DFT results

Task: estimate the DFT-r2SCAN result for the (010) surface of InGaN2 (space group Cm) (6.8 Å film).
Answer: EA 4.58 eV

Q: What does HSE06@PBE give for the (10$\bar{1}$0) facet of wurtzite zinc monoxide (space group P6$_{3}$mc, #186) (5.6 Å film)?
A: The ionisation energy is 7.37 eV.
Experiment gives it an ionisation energy of 7.82 eV ((10-10) face).

Q: What does SevenNet-0 (machine-learned potential) give for CoCuSi$_{2}$ (space group Pmc2$_{1}$, #26) (remark: doubtful: it relaxed to a cell whose proportions differ from the given one's by over 8%)?
A: The E$_{f}$ is -0.31 eV/atom.

Task: estimate the DFT-PBE result for SrTiO3 (space group P4mm).
Answer: mean electronic dielectric constant ε$_{∞}$ 6.002 and static refractive index n(0) averaged over directions 2.450
Experiment gives SrTiO3 (Pm-3m) an electronic permittivity of 6.1 (refractive index squared) and a refractive index of 2.41 (visible light).

Q: What does DFT-PBEsol give for LiFe$_{6}$SiGe$_{3}$ (space group R3m, #160)?
A: The net spin moment is 0.83 Bohr magnetons per atom.

Task: estimate the SCAN result for AlGaHfMoO$_{8}$ (space group Cm, #8) (remark: doubtful: it includes the strain energy of another functional's geometry).
Answer: ΔH$_{mix}$ relative to Ga$_{2}$HfMoO$_{8}$ (Cm) and Al$_{2}$HfMoO$_{8}$ (Cm) 2.374 meV/atom

Task: estimate the DFT-PBEsol result for VZn3 (space group Pm-3m).
Answer: atomic volume 13.3 Å^3/atom
When it is measured, the volume is 14.24 Å³/atom (diffraction).

Q: What does DFT-PBEsol give for wurtzite CuI (space group P63mc)?
A: The calculated widest gap in the density of states around E$_{F}$ is 1.232 eV and the calculated E$_{gap}$ (HOMO-LUMO) is 1.232 eV.
Experimentally, CuI (γ, zincblende, F-43m) has a band gap of 3.12 eV (0 K, direct).

Q: What does DFT-r2SCAN give for SmY (space group P$\bar{6}$m2, #187) (remark: doubtful)?
A: The density of states N(E) averaged over approximately E$_{F}$ ± 0.4 eV is 1.674 states/eV per atom and the near-E$_{F}$ spin polarization is 1.10 %.

Q: What does PBE0 give for LaYCl$_{6}$ (space group P$\bar{6}$, #174) (remark: doubtful: it includes the strain energy of another functional's geometry)?
A: The ΔH$_{mix}$ relative to LaCl$_{3}$ (P63/m) and YCl$_{3}$ (P63/m) is 11.52 meV/atom.

Q: What does PET-MAD-S 1.6+D3(BJ) (machine-learned potential) give for a two-dimensional (2D) nanosheet of PbSiCS (space group R3m, #160) (1 layer)?
A: The E$_{f}$ is 0.42 eV/atom.

Task: estimate the PET-MAD-S 1.6 (machine-learned potential) result for the (001) facet of HfPdSi (space group Pnma, #62) (15.2 Å film).
Answer: surface energy γ 2.54 J m⁻²